First-principles data

1. LaCoO3 (R-3c): HSEsol calculated band gap 0.0 eV; vs experiment: band gap = 0.6 eV (rhombohedral distorted perovskite)
2. Hg4CdS5 (#160): r2SCAN (remark: doubtful: so small a gap may close between the k-points) calculated band gap 0.1 eV
3. Ge3SiO8 (#12): HSE06@PBE calculated band gap 4.3 eV
4. Cu2HfZr (#51): WC calculated band gap 0.0 eV
5. Pb3SiGe4 (P3m1), on the lattice of Sn3SiGe4: PBE+D3(BJ) calculated band gap 0.0 eV
6. BST50 (BaSrTi2O6) (#123), biaxial ε_∥ = -3%, (110) plane: PBE calculated band gap 1.7 eV; vs experiment: Ba0.5Sr0.5TiO3 (alloy, Pm-3m): optical gap = 3.05 eV (film, spin-coated at 5500 rpm on Si(100), annealed 850 C, reflectance Tauc plot)
7. W2S3Te (#44): LDA calculated band gap 0.7 eV
8. vanadium(III) oxychloride (VOCl) (#59), biaxial ε_∥ = +0.75%, (001) plane: HSE06+D3(BJ) calculated band gap 2.4 eV; vs experiment: unstrained VOCl (orthorhombic layered oxyhalide (FeOCl type), Pmmn): band gap = 2.0 eV (optical absorption)